Computed values

Crystal & Space group & Theory & Result & observed \\
\hline
SbF3 & Ama2 & vdW-DF-cx & heat of formation -2.34 eV atom⁻¹ & formation enthalpy = -915.5 kJ/mol, or -2.372 eV/atom (orthorhombic, 298 K) \\
orthorhombic LaInO3 & Pnma & DFT (LDA) & heat of formation -2.82 eV atom⁻¹ & - \\
K2CuGa3Se6 & C2/c & BLYP & computed smallest direct gap 0.80 eV & - \\
Ga$_{2}$GeS$_{6}$Sn & Fdd2, #43 & DFT-r2SCAN & a 7.227 Å; b 45.671 Å; cell length c 11.848 Å & a = 7.229, b = 45.366, c = 11.607 Å (298 K, diffraction, on the paper's own axes) \\
Cu$_{2}$Rb$_{2}$S$_{4}$Ti & P4$_{2}$/mcm, #132 & optB88-vdW & computed band gap 1.63 eV & optical gap = 2.19 eV (at an unstated temperature, from optical measurements) \\
A15 Nb$_{3}$Pb & Pm$\bar{3}$n, #223 & DFT-HSE06 & magnetic moment 0.18 μ_B/atom & - \\
Co3CeB2 & P6/mmm, hexagonal & revTPSS & magnetic moment 0.00 μ_B/atom & - \\
osmium tetraoxide (OsO$_{4}$) & C2/c, #15 & LAK & atomic volume 15.0 Å³ per atom & OsO4 (C2): volume = 16.43 Å³/atom (diffraction) \\
Mo$_{3}$O$_{8}$Zn$_{2}$ & P6$_{3}$mc, #186 & DFT-PBEsol & heat of formation -1.88 eV atom⁻¹ & - \\
alpha-pentatantalum trisilicide & - & DFT-PBE & a 6.555 Å; cell length c 11.933 Å & a = 9.86, c = 5.05 Å (tetragonal) \\
orthorhombic copper cadmium germanium sulfide & - & optB88-vdW & computed band gap 0.29 eV & band gap = 2.04 eV (powder, external quantum efficiency edge) \\
thallium lead triiodide (TlPbI$_{3}$) & Cmcm, #63 & BLYP & a 4.843 Å; b 16.189 Å; cell length c 12.339 Å & a = 4.622, b = 14.871, c = 11.814 Å (295 K, powder X-ray diffraction, on the paper's own axes) \\